## Heusler TiCo2Ga
GAM results
volume: 12.4 Å³/atom
lab value: volume 12.50 Å³/atom (diffraction)

## SrCu2O3 (space group Pmmn), +1.6% biaxial strain in the (010) plane
DFT (LDA) results
volume: 12.9 Å³/atom